First-principles data

Na2SnZrSe3S in Pm
functional: GGA-PBEsol
B_0: 40 GPa

Na2CuAg3Cl6 in C2, -3.6% biaxial strain in the (100) plane, other dimensions held
functional: GGA-PBEsol
remark: doubtful
mean high-frequency relative permittivity: 3.778
directionally averaged long-wavelength refractive index: 1.944

Hf2Si in I4/mcm
functional: PET-OMat-S (machine-learned potential)
remark: without LO-TO splitting
top zone-centre optical mode: 338 cm⁻¹

Ca4Bi6O13 in Amm2, at 20 GPa
functional: MACE-MPA-0+D3(BJ) (machine-learned potential)
lowest optical phonon frequency at Γ (imaginary shown as negative): 63.57 cm⁻¹

CdInGaSe2Te2 in C2
functional: SCAN+rVV10
hole effective mass (harmonic mean over directions): 0.249 m_e
ΔH_mix relative to CdGa2Se2Te2 (C2) and CdIn2Se2Te2 (C2): 0.688 meV/atom

Cd4SnGeO8 in C2/m
functional: r2SCAN+D3(BJ)
remark: doubtful
hole effective mass (harmonic mean over directions): 1.585 m_e

Ti2Cd in I4/mmm, on the lattice of Ti2Zn
functional: PBEsol+DMFT
max. long-lived d moment (PM state): 0.146 Bohr magnetons
instantaneous d-shell moment (maximum over sites): 1.696 Bohr magnetons
quasiparticle mass enhancement factor m*/m_b: 1.179

AlSCl in P3m1, +1% uniaxial strain along [1-100]
functional: r2SCAN+D3(BJ)
volume per atom: 23.3 Å³ per atom

WRu3Si2 in P4/mmm
functional: GGA-PBEsol
N(E) within ~0.4 eV of E_F: 0.426 states/eV per atom

Sr2InTaO6 in Fm-3m, on the lattice of Sr2FeTaO6
functional: WC
calculated minimum direct band gap: 4.640 eV
measured: unstrained Sr2InTaO6 (P21/c): band gap = 3.84 eV (powder, diffuse reflectance)

Hg7Cu in Fmmm
functional: HSE
volume per atom: 23.1 Å³ per atom

orthorhombic BeSiN2 in Pna2_1
functional: r²SCAN
calculated band gap E_g: 5.80 eV